DFT results

Pt5Al3 [Pbam]
functional: HSE03
average DOS within approximately ±0.4 eV of the Fermi level: 0.240 states/eV per atom

NbTaInC [P-3m1]
functional: HSE06
average DOS within approximately ±0.2 eV of the Fermi level: 0.331 states/eV per atom
Hill-averaged shear modulus G_H: 115.8 GPa
Hill-averaged Young's modulus: 286.8 GPa
elastic tensor component C11: 332.0 GPa
elastic tensor component C12: 87.25 GPa
elastic tensor component C13: 124.6 GPa

Nb4VRh5 [P4/mmm]
functional: GAM
average DOS within approximately ±0.2 eV of the Fermi level: 0.976 states/eV per atom

rock-salt HfN [Fm-3m]
functional: HSE06
calculated E_gap: 0.0 eV
experimental value: band gap 0 eV (a metal, no gap)

CdHg3MgSe5 [Imm2]
functional: EV93
50th-percentile optical transition energy: 3.769 eV

PdAu2AgIn2 [R3m]
functional: HSE06
remark: doubtful: it includes the strain energy of another functional's geometry
formation energy: -0.2 eV/atom

SrTa2O6 [P4/mmm], +2% biaxial strain parallel to (001)
functional: HSE06
average volume per atom: 14 Å³/atom
experimental value: unstrained SrTa2O6 (Pnma): volume 13.12 Å³/atom (diffraction)

Cd6S5Te [R3], uniaxially strained by +0.5% along [1-100]
functional: r²SCAN
electron band mass: 0.14 m0

LiAuSe [Cmcm]
functional: PBEsol
average volume per atom: 24 Å³/atom

Ca3V2O8 [C2/m], -1.5% uniaxial strain along [010]
functional: HLE16
remark: doubtful
electron band mass: 3.24 m0

Mg2RuH6 [Fm-3m], at 12 gigapascals
functional: LDA
hole effective mass (harmonic mean over directions): 0.795 m0

Cu2ZnGeS3Te [P1], at 4 gigapascals
functional: HSE06
longest Cu–neighbour distance in the first coordination sphere: 2.557 Å
change in cell volume: -5.265 %